Simulation summary

With hybrid DFT (HSE06), we obtain for LiZrRhGe (F-43m) an average volume per atom of 14.9 Å3/atom.
With hybrid DFT (HSE06), we obtain for Mo₂CSi (#25) an average volume per atom of 12.6 Å3/atom.
With DFT-PBEsol, we obtain for Ca₄Ga₆O₁₃ (#217) an average volume per atom of 15.7 Å3/atom.
Calculations on BaTl2 (Imma) with hybrid DFT (HSE06) yield an average volume per atom of 34.5 Å3/atom.
Calculations on CoNi₃ (#166) with DFT (r2SCAN) yield an average volume per atom of 10.6 Å3/atom.
Calculations on In₂S₃ (#12) with hybrid DFT (HSE06) yield an average volume per atom of 23.2 Å3/atom. Experiment gives In2S3 (R-3c) a volume of 21.83 Å³/atom (diffraction).
With rVV10, we obtain for ScCl₂Br (#12) an average volume per atom of 27.3 Å3/atom.
With PET-OMat-S+D3(BJ) (machine-learned potential), we obtain for ZrSiO₄ (#141) (biaxial ε_∥ = -1%, (110) plane) an average volume per atom of 10.9 Å3/atom. When unstrained ZrSiO4 (I41/amd) is measured, the volume is 10.90 Å³/atom (diffraction).
With MACE-MPA-0 (machine-learned potential), we obtain for Ir₄P₄Te₃S (#146) an average volume per atom of 18.2 Å3/atom.
With PET-OMat-S (machine-learned potential), we obtain for InZn₂ (#139) an average volume per atom of 19.4 Å3/atom.
With HISS, we obtain for delafossite ScCuO₂ (#166) an average volume per atom of 12.7 Å3/atom. Experiment gives it a volume of 12.75 Å³/atom (diffraction).
Calculations on Au₂Ge₂BiSb (#6) (uniaxially strained by +1% along [001]) with DFT-PBEsol yield an average volume per atom of 22.3 Å3/atom.
Calculations on GaAl2P2As (I-4m2) (+4.5% uniaxial strain along [110]) with DFT-PBEsol yield an average volume per atom of 21.5 Å3/atom.
Calculations on FeRh₂Sn (#139) with SevenNet-0 (machine-learned potential) (remark: not the ground state) yield an average volume per atom of 15.2 Å3/atom.
With SevenNet-0 (machine-learned potential), we obtain for Li2Zn2PSb (R3m) an average volume per atom of 19.0 Å3/atom.
With PET-MAD-S 1.6 (machine-learned potential), we obtain for La7In (Fm-3m) (+1.5% uniaxial strain along [110]) (remark: doubtful: this method may have relaxed the cell to another structure than the given one) an average volume per atom of 33.7 Å3/atom.
Calculations on NbPt (#129) with hybrid DFT (HSE06) yield an average volume per atom of 16.3 Å3/atom.
Calculations on Sc₂N (#164) with hybrid DFT (HSE06) yield an average volume per atom of 16.1 Å3/atom.
Calculations on LuAl (#221) with SCAN+rVV10 yield an average volume per atom of 20.6 Å3/atom.
With DFT (LDA), we obtain for bcc Ba (biaxial ε_∥ = -3%, (001) plane) an average volume per atom of 53.1 Å3/atom. Experimentally, unstrained Ba (Im-3m) has a volume of 62.50 Å³/atom (5 K, diffraction).
With r2SCAN+rVV10, we obtain for Ga3AlPAs3 (R3m) (-2.4% biaxial strain in the (11-20) plane) an average volume per atom of 21.2 Å3/atom.
With rSCAN, we obtain for cubic LiZnSb an average volume per atom of 21.3 Å3/atom.
With SevenNet-0 (machine-learned potential), we obtain for MgGa2O4 (Cmcm) an average volume per atom of 9.7 Å3/atom.
With mBEEF, we obtain for Ga₃PSb₂ (#156) an average volume per atom of 25.8 Å3/atom.